Calculated properties

| Crystal | Symmetry | System | observed | Theory | Result |
|---|---|---|---|---|---|
| D022 vanadium trialuminide | I4/mmm | -0.5% (110) biaxial strain | unstrained VAl3 (I4/mmm): a = 3.78, c = 8.321 Å (diffraction) | r2SCAN | length of lattice vector a 3.737 Å; length of lattice vector c 8.200 Å; theoretical density 3.825 g/cm^3; avg. NN distance rNN 2.634 Å; minimum first-shell distance around V 2.634 Å; maximum first-shell bond length around vanadium 2.774 Å |
| Cu2Co2PtNi | P4/mmm | +0.5% (001) biaxial strain | - | r2SCAN | length of lattice vector a 2.613 Å; length of lattice vector c 10.51 Å; theoretical density 11.55 g/cm^3; avg. NN distance rNN 2.510 Å; minimum first-shell distance around Co 2.529 Å; maximum first-shell bond length around cobalt 2.648 Å |
| 2H-silicon carbide | - | - | a = 3.076, c = 5.058 Å (2H), density 3.2 g/cm³ (2H wurtzite, single crystal, X-ray density, X-ray diffraction) | HSE06 | length of lattice vector a 3.071 Å; length of lattice vector c 5.036 Å; theoretical density 3.237 g/cm^3; avg. NN distance rNN 1.880 Å; average distance from C to its 4 nearest neighbors 1.883 Å |
| CdIn2SiO6 | R3 | +2.25% (0001) biaxial strain | - | r2SCAN | length of lattice vector a 5.427 Å; length of lattice vector c 13.81 Å; theoretical density 6.591 g/cm^3; avg. NN distance rNN 1.932 Å; minimum first-shell distance around O 1.817 Å; maximum first-shell bond length around oxygen 1.856 Å |